Calculated properties

PBEsol run on InAlAsBi (space group Pmm2, orthorhombic), at the lattice parameters of InAlAsSb finished: theoretical electronic band gap = 0.00 eV
MS2 run on TaNbVN3 (space group P3m1), +2% uniaxial strain along [1-100] finished: mean density of states in a window of roughly ±0.2 eV centred on EF = 0.091 states/eV per atom
LDA run on BaTaTe3 (space group P6_3/mmc, hexagonal) finished: mean density of states in a window of roughly ±0.2 eV centred on EF = 0.447 states/eV per atom
PBEsol run on Co2PtNi (space group P4/mmm) finished: magnetization M = 1.16 μB/atom
PBEsol run on ordered Ga0.75Al0.25As (space group P3m1, trigonal), uniaxial [0001] strain of -0.75% finished: mean atomic volume = 22.9 Å^3/atom
LDA run on 1T-TaS2 (space group P-3m1) finished: K0 = 65 GPa
MACE-MPA-0 (machine-learned potential) run on Ta3W2N5 (space group Amm2, orthorhombic) finished: lowest Γ-point phonon frequency excluding acoustic modes (imaginary reported as negative) = 66.16 cm⁻¹
PBE+rVV10L run on Rh finished: elastic stiffness coefficient c44 = 196.0 GPa, Poisson's ratio (Hill) = 0.251, longitudinal wave velocity of the polycrystalline aggregate = 6.281 km/s, shear sound speed (polycrystalline) = 3.621 km/s, Debye temperature ΘD from the average sound velocity = 498.0 K; vs measured: C44 = 184.1 GPa (single crystal, 300 K), Poisson's ratio = 0.26 (fcc, 298 K, annealed), longitudinal speed of sound = 6190 m/s (fcc, 293 K), transverse speed of sound = 3470 m/s, Debye temperature = 480 K (0 K)
PW91 run on TiNb3Co4 (space group P4/mmm, tetragonal), (001) in-plane biaxial strain of -2% finished: magnetization M = 0.73 μB/atom
PBEsol run on HfZr2SnS8 (space group I-4, tetragonal), under 2 GPa pressure finished: a-axis lattice constant = 6.119 Å, unit-cell parameter c = 12.75 Å, ρ = 5.121 g/cc, average nearest-neighbour interatomic distance = 2.469 Å, minimum first-shell distance around Sn = 2.408 Å, distance from Sn to its farthest first-shell neighbor = 2.408 Å
LDA run on Cu2FeSnS4 (space group Fmm2, orthorhombic) finished: a-axis lattice constant = 7.512 Å, b lattice parameter = 7.537 Å, unit-cell parameter c = 10.40 Å, ρ = 4.851 g/cc, average nearest-neighbour interatomic distance = 2.244 Å, minimum first-shell distance around Cu = 2.241 Å; vs measured: Cu2FeSnS4 (stannite, I-42m): density = 4.4 g/cm³
PBE run on GaAl2BP4 (space group Pm, monoclinic), (001) in-plane biaxial strain of -1% finished: distance from P to its farthest first-shell neighbor = 2.426 Å, lattice strain Δd/d0 of the (001) planes = 0.823 %
PBEsol run on HfTi2MoSi4 (space group Pmm2) finished: mean atomic volume = 15.1 Å^3/atom
LDA run on Fe3Sn (space group P63/mmc), spins ferromagnetic (remark: doubtful: it includes the strain energy of another functional's geometry) finished: formation enthalpy = 0.08 eV/atom
r2SCAN run on TaNbO5 (space group P2/m, monoclinic), +0.75% [001]/[010] shear strain finished: average nearest-neighbour interatomic distance = 1.936 Å, minimum first-shell distance around Nb = 1.868 Å, distance from Nb to its farthest first-shell neighbor = 2.094 Å
PBEsol run on SnCd2Se2Te (space group Immm, orthorhombic), at the lattice parameters of SnGe2Se2Te finished: mean density of states in a window of roughly ±0.2 eV centred on EF = 0.208 states/eV per atom
PBE+D3 run on cubic Rb3Bi, uniaxial [111] strain of +1.5% finished: strain energy Es = 0.584 meV/atom, axial stress under uniaxial loading (tensile positive) = 0.281 GPa
PBEsol run on Co4Ni4Si3Ge (space group Pm, monoclinic), uniaxial [010] strain of -2% (remark: doubtful) finished: mean density of states in a window of roughly ±0.4 eV centred on EF = 0.770 states/eV per atom
PBE run on ordered Rb0.6Na0.4Br (space group I4/mmm, tetragonal) finished: electron effective mass m* = 0.39 m_e
PBEsol run on BaSrTa2O6 (space group P4/mmm, tetragonal) (remark: doubtful: the k-mesh, or the interpolation on it, may be too coarse) finished: density of states at the Fermi level = 0.237 states/eV per atom
GW (G₀W₀@PBEsol) run on AlGa2N3 (space group P-3m1, trigonal) finished: theoretical lowest direct bandgap = 3.522 eV; vs measured: AlGa2N3 (alloy, P63mc): band gap = 4.09 eV (film, photoluminescence peak)
PBEsol run on La2V2O7 (space group Fd-3m, cubic) finished: mean atomic volume = 12.3 Å^3/atom
PBEsol run on GaSe, two-dimensional crystal finished: EA = 3.78 eV
PBE run on InAuSb2 (space group R3m) finished: mean density of states in a window of roughly ±0.2 eV centred on EF = 0.668 states/eV per atom, Fermi velocity averaged over the Fermi surface = 5.575 10⁵ m/s